First-principles data

We ran r2SCAN meta-GGA on cubic Mn$_{2}$FeSi (space group #216) and found that its volume is 11.3 Å³/atom.

When trigonal LiCaCrF$_{6}$ (space group #163) is calculated with r2SCAN+U, the volume is 12.2 Å³/atom.

When cubic calcium indate (space group #227) is calculated with r2SCAN+rVV10, the volume is 14.2 Å³/atom.

When CuMg2InS4 (space group I-42m) is calculated with r2SCAN+rVV10, the volume is 21.7 Å³/atom.

We ran r2SCAN meta-GGA on tetragonal ordered PbZr$_{0.5}$Ti$_{0.5}$O$_{3}$ (space group #99) and found that its volume is 13.8 Å³/atom.

We ran r2SCAN meta-GGA on tetragonal MgZn$_{2}$P$_{2}$ (space group #115) and found that its volume is 19.5 Å³/atom.

When orthorhombic Mn$_{6}$Co$_{5}$Ge (space group #65) is calculated with r2SCAN meta-GGA, the volume is 12.1 Å³/atom.

We ran r2SCAN meta-GGA on tetragonal ordered Hf$_{0.5}$Zr$_{0.5}$Co$_{2}$B$_{2}$ (space group #123) and found that its volume is 10.1 Å³/atom.

When orthorhombic Mg$_{2}$MnGa$_{3}$ (space group #63) is calculated with r2SCAN meta-GGA, the volume is 16.9 Å³/atom.

We ran r2SCAN meta-GGA on cubic Er$_{4}$AgAl$_{12}$ (space group #229) and found that its volume is 18.7 Å³/atom.

When AcAgBi2 (space group P4/nmm) is calculated with r2SCAN+rVV10, the volume is 30.0 Å³/atom.

We ran r2SCAN+U on MnFeSiO4 (space group Pnma) and found that its volume is 11.4 Å³/atom.

We ran r2SCAN meta-GGA on tetragonal Sc$_{2}$MgH$_{2}$ (space group #139) and found that its volume is 14.6 Å³/atom.

We ran r2SCAN+rVV10 on L21 Ni$_{2}$ZnGe and found that its volume is 11.7 Å³/atom.

Experimentally, Sb (R-3m) has a volume of 29.96 Å³/atom (4 K, diffraction). We ran rev-vdW-DF2 on rhombohedral Sb (space group R-3m) and found that its volume is 31.3 Å³/atom.

As measured, K2Al2Sb2O7 (P-3m1) has a volume of 17.00 Å³/atom (293 K, diffraction). We ran r2SCAN meta-GGA on trigonal K$_{2}$Al$_{2}$Sb$_{2}$O$_{7}$ (space group #164) and found that its volume is 17.1 Å³/atom.